DFT results

In experiments on BaMnO3 (P63/mmc), the ordered moment is 1.31 μB (for Mn, 1.7 K, neutron powder diffraction).
Task: estimate the GGA-PBEsol result for BaMnO3 (space group Pm-3m).
Answer: maximum local spin moment 2.198 μB

Task: estimate the LAK result for a sheet of MgFeClI2Br.
Answer: maximum local spin moment 3.543 μB

Q: What does GGA-PBEsol give for the (100) surface of MnSeO3 (space group Pnma) (9.0 Å film) (remark: not the ground state)?
A: The maximum local spin moment is 4.001 μB.

Q: What does r2SCAN+rVV10 give for a neutral As vacancy in B2SbAs (space group P-4m2) (32-atom cell)?
A: The maximum local spin moment is 0.113 μB.

Task: estimate the GGA-PBEsol result for BiMn2SbO6 (space group No. 146).
Answer: maximum local spin moment 3.649 μB

Task: estimate the DFT-LDA result for a neutral N vacancy (site 8 of 8) in GeSi5N8 (space group Pm) (28-atom cell) (remark: doubtful).
Answer: maximum local spin moment 0.143 μB

Q: What does r²SCAN give for LiCrSSe (space group R3m)?
A: The maximum local spin moment is 3.108 μB.

Q: What does GGA-PBE give for a neutral N vacancy in wurtzite AlN (space group P63mc) (36-atom cell)?
A: The maximum local spin moment is 0.039 μB.

Q: What does r2SCAN+rVV10 give for alpha-MoCl3 (space group C2/m)?
A: The maximum local spin moment is 1.522 μB.

Task: estimate the GGA-PBEsol result for manganite (HMnO2).
Answer: maximum local spin moment 2.987 μB

Q: What does HSE give for a sheet of Mn2AsPS6?
A: The maximum local spin moment is 2.183 μB.

Task: estimate the GGA-PBE result for MnNiTi2O6 (space group No. 146).
Answer: maximum local spin moment 3.775 μB